MgLa2TlN (P4/mmm) by PBEsol (remark: without LO-TO splitting) → highest phonon wavenumber at q = 0 (without LO–TO splitting) 329 1/cm
As2 Eu1 Mg2 (P-3m1, trigonal), -0.5% (0001) biaxial strain by PBEsol+SOC → magnetic moment per atom 1.39 μB per atom
Al1 Rh1 Ti2 (P4/mmm, tetragonal) by HSE06 → density of states within about 0.2 eV of the Fermi energy 0.750 states/eV per atom, ⟨v_F⟩ 4.225 10⁵ m/s, elastic stiffness constant C11 161.3 GPa, elastic stiffness constant C12 163.7 GPa, elastic stiffness constant C13 145.7 GPa, elastic stiffness constant C33 229.7 GPa
Ga5Al2As4Sb3 (R3m), -1.5% biaxial strain in the (10-10) plane, other dimensions held by r2SCAN → average nearest-neighbor distance 2.480 angstrom, minimum distance from Al to its nearest neighbors 2.432 angstrom, longest Al bond length in the first coordination shell 2.637 angstrom
HfAsBi (P4/nmm) by WC → density of states within about 0.2 eV of the Fermi energy 0.238 states/eV per atom
CdI2-type hafnium(IV) sulfide, pressure: 2 GPa by optB88-vdW → V/N 21.2 A^3/atom
Al5 Rh1 (P4/mmm, tetragonal) by PBEsol → density of states within about 0.2 eV of the Fermi energy 0.357 states/eV per atom, polarization-averaged intraband plasma energy 7.165 eV, free-carrier plasma energy in the c direction 6.316 eV, directionally averaged resistivity–mean free path product 9.363 10⁻¹⁶ Ω m², ρλ perpendicular to the c-axis 8.571 10⁻¹⁶ Ω m², ρ × λ parallel to the c axis 11.48 10⁻¹⁶ Ω m²
Ba1 Br2 Sr1 Te1 (P2/m, monoclinic) by PBEsol+D3 → m_h* (harmonic average over directions) 0.670 m_e, maximum zone-centre vibrational frequency of the computational cell 155.1 1/cm
Al2 Ga1 N4 Y1 (Pm, monoclinic) by r2SCAN → formation energy -1.24 eV atom⁻¹
Cu1 Ru2 Ti3 (P4/mmm, tetragonal) by HSE06 (remark: doubtful: it includes the strain energy of another functional's geometry) → formation energy -0.65 eV atom⁻¹
Al1 Ga1 O3 (Pmn21, orthorhombic) by HSE06 → calculated bandgap 4.35 eV [lab value: Al1 Ga1 O3 (alloy, R-3c): band gap 6.45 eV (film, XPS energy-loss onset)]
scheelite-type calcium selenate by PBEsol → arithmetic mean of the Voigt and Reuss shear moduli 40.86 GPa, E_VRH 105.7 GPa, elastic stiffness constant C11 154.1 GPa, elastic stiffness constant C12 68.90 GPa, elastic stiffness constant C13 53.23 GPa, elastic stiffness constant C33 119.3 GPa
ZnCN2 (R-3m) by PBEsol → elastic stiffness constant C44 10.76 GPa, maximum zone-centre vibrational frequency of the computational cell 2073 1/cm, polycrystalline Poisson's ratio ν (Hill average) 0.378
HfZnNi (I4mm) by PBEsol → V/N 14.8 A^3/atom
BeZn2CdSe4 (P-42m) by MACE-MPA-0 (machine-learned potential) → formation energy -0.68 eV atom⁻¹
In2ScAlO6 (R-3) by r2SCAN → V/N 11.2 A^3/atom